Within DFT-PBEsol, Mn2CoNiP2 (space group P21/m) is found to have a cell parameter a of 5.779 Å, a unit-cell parameter b of 3.410 Å, a lattice constant c of 6.618 Å, a mass density of 7.370 g/cm³, a ⟨dNN⟩ of 2.219 Å and a lattice angle β of the conventional cell of 90.44 degrees.

SnSi2 (space group P3m1, no. 156) was studied in MS2 (remark: doubtful), where its electronic density of states near the Fermi level (within about 0.4 eV) equals 0.120 states/eV per atom.

Ba3ZrTi2O9 (space group Pmm2, no. 25) (pressure: 6 GPa) was studied in r2SCAN+rVV10 (remark: doubtful: the result may have an error that comes from the set-up or the analysis), where its electron effective mass m* equals 1.00 m_0.

HfZr2O6 (space group I4/mmm, no. 139) (pressure: 3 GPa) was studied in DFT-PBE (remark: doubtful), where its directional harmonic mean hole mass ⟨1/mh*⟩⁻¹ equals 0.714 m_0.

Within PBE+D3(BJ), ReSSe (space group P-6m2, no. 187) is found to have a volume of 17.9 Å³/atom.

ZrSiN2O (space group Cc, no. 9) was studied in HSE06+D3(BJ)-ATM, where its theoretical lowest direct band-gap energy E_dir equals 4.709 eV.

Within MACE-MPA-0 (machine-learned potential), H2TaNbO6 (space group C2/c, no. 15) is found to have a bulk modulus B0 of 59 GPa.

Within DFT-PBEsol, wurtz-stannite Li2CdSnS4 (+3.6% (001) biaxial strain) is found to have a cell parameter a of 8.227 Å, a unit-cell parameter b of 7.184 Å, a lattice constant c of 6.316 Å, a mass density of 3.320 g/cm³, a ⟨dNN⟩ of 2.437 Å and a min. Li–1NN distance of 2.440 Å. When Li2CdSnS4 (Pmn21) is measured, a = 7.955, b = 6.968, c = 6.489 Å (296 K, diffraction, on the paper's own axes).

Hf4Zr3N7 (space group R-3m, no. 166) was studied in rev-vdW-DF2 (remark: doubtful: it includes the strain energy of another functional's geometry), where its enthalpy of formation equals -2.05 eV/atom.

HfZrWMo3 (space group R3m, no. 160) was studied in PET-OMat-S (machine-learned potential), where its elastic stiffness coefficient c44 equals 56.55 GPa.

IrPt3Si4 (space group Pm, no. 6) (-0.75% (001) biaxial strain) was studied in DFT-PBE, where its electronic density of states near the Fermi level (within about 0.2 eV) equals 0.241 states/eV per atom, its total energy per atom referenced to zero strain equals 1.704 meV per atom and its ⟨σ∥⟩ (tension positive) equals -2.414 GPa.

TiTaCoAl (space group Pmmm) was studied in DFT-PBE, where its electronic density of states near the Fermi level (within about 0.2 eV) equals 1.045 states/eV per atom and its avg. Fermi velocity vF equals 3.395 10⁵ m/s.

Within DFT-PBEsol, CaTiO2F2 (space group R3m, no. 160) is found to have a cell parameter a of 3.572 Å, a lattice constant c of 18.07 Å, a mass density of 3.939 g/cm³ and a ⟨dNN⟩ of 2.066 Å.

Ta2V3CN4 (space group P3m1, no. 156) (-2.4% (10-10) biaxial strain) was studied in DFT-PBE, where its electronic density of states near the Fermi level (within about 0.2 eV) equals 0.363 states/eV per atom, its total energy per atom referenced to zero strain equals 27.75 meV per atom and its ⟨σ∥⟩ (tension positive) equals -19.16 GPa.

Within PET-OMAD-S (machine-learned potential), Mg2GeSiN4 (space group P2_1, no. 4) is found to have a G_VRH of 91.47 GPa and a modulus of elasticity (Hill average) of 230.9 GPa.

TlBiS2 (space group R-3m) (at 2 GPa) was studied in DFT-r2SCAN, where its theoretical lowest direct band-gap energy E_dir equals 0.570 eV. When TlBiS2 (R-3m) at ambient pressure is measured, the band gap is 0.4 eV.